Simulation summary

Formula & Space group & Case & experiment & Method & Remark & Result \\
\hline
Br1 I2 K3 (10-12) & No. 164 & - & - & DFT (r2SCAN) & - & surface energy 0.1 J/m2 \\
Pr5 Si3 (001) & No. 140 & - & - & RPBE & - & adsorption energy of H by RPBE -0.71 eV \\
Bi7 F9 O6 & No. 39 & - & - & DFT (r2SCAN) & - & density 8.32 g/cm³; energy above competing phases 50 meV/atom; cohesive energy 3.89 eV/atom \\
cubic pyrochlore Sc$_2$Ge$_2$O$_7$ & - & - & - & r2SCAN+rVV10 & - & energy of formation -2.8 eV/atom \\
Bi1 Se3 Tb1 & No. 62 & - & - & hybrid DFT (HSE06) & 4f levels left out & calculated band gap 1.9 eV \\
YRh2 & Fd-3m & - & - & DFT (r2SCAN) & - & density 9.29 g/cm³; energy above competing phases -84 meV/atom; cohesive energy 5.77 eV/atom; states at Fermi level 0.48 per eV per atom \\
In1 Mg3 Rh1 (113) & No. 63 & - & - & DFT (r2SCAN) & - & surface energy 1.1 J/m2 \\
Sb3 Sc1 Te6 & No. 166 & - & - & hybrid DFT (HSE06) & - & calculated least direct gap 1.10 eV \\
Ta11NiSi24 & C2 & dilute Ni solute & - & DFT (r2SCAN) & with the Ni on Si & heat of solution of the dopant 0.31 eV; heat of solution of the dopant at saturation 1.34 eV; change of volume by one atom of the dopant 0.1 Å³; binding energy of the dopant with a vacancy -0.38 eV \\
As16 Be16 C1 P16 Si15 & No. 1 & - & - & r2SCANh & - & energy of formation -0.3 eV/atom \\
Ba3 O13 V4 & No. 15 & - & Ba3 O13 V4 (C2/c): highest zone-centre phonon = 967 cm⁻¹ (powder, nanostructure, Raman) & DFT (r2SCAN) & without LO-TO splitting & top optical phonon 968 cm-1 \\
CaMn$_2$O$_4$ marokite & - & - & density = 4.63 g/cm³ (marokite, single crystal, X-ray density) & r2SCAN+U & - & density 4.64 g/cm³; energy above competing phases -47 meV/atom \\